How well do first-principles methods describe Dion–Jacobson layered perovskite CsLaNb2O7?

Lattice constant a: calculated: GGA-PBEsol 3.879 Å; GGA-PBE 3.926 Å; r2SCAN meta-GGA 3.9 Å | expt.: 3.908 Å (296 K, diffraction)
Lattice constant c: calculated: GGA-PBE 11.49 Å; GGA-PBEsol 11.25 Å; r2SCAN meta-GGA 11.36 Å | expt.: 11.16 Å (296 K, diffraction)
Volume: calculated: PET-MAD-S 1.6 (machine-learned potential) 15.66 Å³/atom; MACE-MPA-0 (machine-learned potential) 16.25 Å³/atom; GGA-PBE 16.1 Å³/atom; HSE06 hybrid DFT 15.7 Å³/atom; GGA-PBEsol 15.38 Å³/atom; r2SCANh 15.61 Å³/atom; SevenNet-l3i5 (machine-learned potential) 16.39 Å³/atom; r2SCAN+rVV10 15.47 Å³/atom; r2SCAN meta-GGA 15.71 Å³/atom | expt.: 15.49 Å³/atom (296 K, diffraction)